DFT results

chalcopyrite silver indium telluride was studied in PBEsol, where its cell volume per atom equals 33.0 Å³/atom. When it is measured, the volume is 33.02 Å³/atom (diffraction).
Al5P3As2 (R3m) was studied in PBE, where its cell volume per atom equals 21.9 Å³/atom.
Within PBEsol, BaSr3Sn4O12 (Im-3m) is found to have a cell volume per atom of 13.6 Å³/atom.
orthorhombic NiIrSi2 (Pmn21) was studied in PBE, where its cell volume per atom equals 13.5 Å³/atom.
Within PBE, orthorhombic ordered Hf0.25Zr0.25Ti0.5O2 (C222) is found to have a cell volume per atom of 13.0 Å³/atom.
Within PBEsol, orthorhombic FeAsCl (Pmn21) is found to have a cell volume per atom of 15.7 Å³/atom.
Within PET-MAD-S 1.6 (machine-learned potential), monoclinic Ge2BiSbTe2Se3 (Cm) is found to have a cell volume per atom of 29.8 Å³/atom.
monoclinic hafnium tetrachloride (P2/c) was studied in PET-MAD-S 1.6+D3(BJ) (machine-learned potential), where its cell volume per atom equals 27.2 Å³/atom. Experiment gives it a volume of 27.35 Å³/atom (diffraction).
Li3AgMg2C4O12 (P1) was studied in PBEsol, where its cell volume per atom equals 9.8 Å³/atom.
monoclinic ordered In0.5Al0.5P0.75As0.25 (Pm) was studied in PBEsol, where its cell volume per atom equals 23.5 Å³/atom.
cuprite cuprous oxide was studied in PBE+U, where its cell volume per atom equals 13.6 Å³/atom. When Cu2O (Pn-3m) is measured, the volume is 12.97 Å³/atom (diffraction).
η-Zn2Mg was studied in SevenNet-0 (machine-learned potential), where its cell volume per atom equals 16.8 Å³/atom. In experiments on Zn2Mg (P63/mmc), the volume is 16.23 Å³/atom (diffraction).
Within LDA, orthorhombic Nb2SbO7F (Amm2) is found to have a cell volume per atom of 12.0 Å³/atom.
Within PET-OMat-S (machine-learned potential), monoclinic ordered Si0.5Ge0.5 (Pm) is found to have a cell volume per atom of 22.0 Å³/atom.
Within PBE, rock-salt SrO (Fm-3m) is found to have a cell volume per atom of 17.7 Å³/atom. In experiments on it, the volume is 17.18 Å³/atom (diffraction).
Within PET-OMat-S (machine-learned potential), orthorhombic magnesium silicon nitride is found to have a cell volume per atom of 10.9 Å³/atom.